Calculated properties

When GdMg$_{11}$Si$_{12}$O$_{36}$ [Pmm2, no. 25] is calculated with r²SCAN0 (remark: the magnetic order is undecided), the maximum magnetic moment on an individual atom is 7.10 μ_B and the magnetization is 0.19 T.
When NdCuO$_3$ [R$\bar{3}$c, no. 167] is calculated with r²SCAN (remark: 4f moments left out), the maximum magnetic moment on an individual atom is 0.73 μ_B, the magnetization is 0.00 T and the energy gain of the FM state over the most stable alternative spin configuration is -103 meV per magnetic atom.
When LaMnSi [P4/nmm, no. 129] is calculated with HSE06, the maximum magnetic moment on an individual atom is 4.16 μ_B, the magnetization is 0.00 T and the energy gain of the FM state over the most stable alternative spin configuration is -82 meV per magnetic atom. Experiment gives LaMnSi (P4/nmm) an ordered moment of 3.27 μB (powder, for Mn, 1.4 K, neutron diffraction) and a saturation moment per atom of 0.08 μB (PbFCl type).
We ran r²SCAN+rVV10 on Cu2ReCl6 [Pnn2] and found that its maximum magnetic moment on an individual atom is 1.72 μ_B, its magnetization is 0.00 T and its energy gain of the FM state over the most stable alternative spin configuration is -24 meV per magnetic atom.
We ran r²SCAN on CoNi$_2$Si$_3$ [Cmmm, no. 65] (remark: the magnetic order is undecided) and found that its maximum magnetic moment on an individual atom is 0.16 μ_B, its magnetization is 0.05 T, its absolute DOS spin polarization at E$_F$ is 13 % and its energy gain of the FM state over the most stable alternative spin configuration is 0.0 meV per magnetic atom.
We ran r²SCAN on NiRu [Pmmn, no. 59] (remark: the magnetic order is undecided) and found that its maximum magnetic moment on an individual atom is 0.34 μ_B, its magnetization is 0.00 T, its absolute DOS spin polarization at E$_F$ is 0.00 % and its energy gain of the FM state over the most stable alternative spin configuration is -2 meV per magnetic atom.
When sarcopside Fe$_3$(PO$_4$)$_2$ [P2$_1$/c, no. 14] is calculated with r²SCAN+U (remark: the magnetic order is undecided), the maximum magnetic moment on an individual atom is 3.49 μ_B, the magnetization is 0.31 T and the energy gain of the FM state over the most stable alternative spin configuration is -9 meV per magnetic atom.
We ran r²SCAN+U+rVV10 on Mn$_{13}$Si$_2$I$_{24}$ [P$\bar{3}$, no. 147] (remark: the magnetic order is undecided) and found that its maximum magnetic moment on an individual atom is 4.62 μ_B, its magnetization is 0.53 T and its energy gain of the FM state over the most stable alternative spin configuration is 0.0 meV per magnetic atom.
When CsCuTiTe$_3$ [Cmcm, no. 63] is calculated with r²SCAN+rVV10, the maximum magnetic moment on an individual atom is 0.22 μ_B, the magnetization is 0.00 T, the absolute DOS spin polarization at E$_F$ is 0.00 % and the energy gain of the FM state over the most stable alternative spin configuration is -4 meV per magnetic atom.
When CaFe$_3$B$_2$ [P6/mmm, no. 191] is calculated with r²SCAN, the maximum magnetic moment on an individual atom is 2.25 μ_B, the magnetization is 0.00 T, the absolute DOS spin polarization at E$_F$ is 0.00 % and the energy gain of the FM state over the most stable alternative spin configuration is -89 meV per magnetic atom.
We ran r²SCAN+rVV10 on Mn2AlN3 [P-3m1] and found that its maximum magnetic moment on an individual atom is 3.34 μ_B, its magnetization is 0.00 T, its absolute DOS spin polarization at E$_F$ is 0.00 % and its energy gain of the FM state over the most stable alternative spin configuration is -105 meV per magnetic atom.
When HfCo$_2$Zn [Fm$\bar{3}$m, no. 225] is calculated with r²SCAN, the maximum magnetic moment on an individual atom is 1.18 μ_B, the magnetization is 0.00 T, the absolute DOS spin polarization at E$_F$ is 0.00 % and the energy gain of the FM state over the most stable alternative spin configuration is -68 meV per magnetic atom.
We ran r²SCAN on Al$_{35}$NbN$_{36}$ [P3m1, no. 156] (remark: the magnetic order is undecided) and found that its maximum magnetic moment on an individual atom is 0.80 μ_B, its magnetization is 0.03 T and its energy gain of the FM state over the most stable alternative spin configuration is 0.0 meV per magnetic atom.
When Ca$_2$NiAlO$_5$ [Ima2, no. 46] is calculated with r²SCAN, the maximum magnetic moment on an individual atom is 1.01 μ_B, the magnetization is 0.11 T, the absolute DOS spin polarization at E$_F$ is 100 % and the energy gain of the FM state over the most stable alternative spin configuration is 14 meV per magnetic atom.
We ran r²SCAN on Mn3Fe9Sn8 [R-3m] (remark: the magnetic order is undecided) and found that its maximum magnetic moment on an individual atom is 3.52 μ_B, its magnetization is 1.11 T, its absolute DOS spin polarization at E$_F$ is 21 % and its energy gain of the FM state over the most stable alternative spin configuration is 1 meV per magnetic atom.
When NpB$_6$O$_{12}$ [C2/c, no. 15] is calculated with r²SCAN+rVV10 (remark: the magnetic order is undecided), the maximum magnetic moment on an individual atom is 0.78 μ_B, the magnetization is 0.06 T and the energy gain of the FM state over the most stable alternative spin configuration is 0.0 meV per magnetic atom.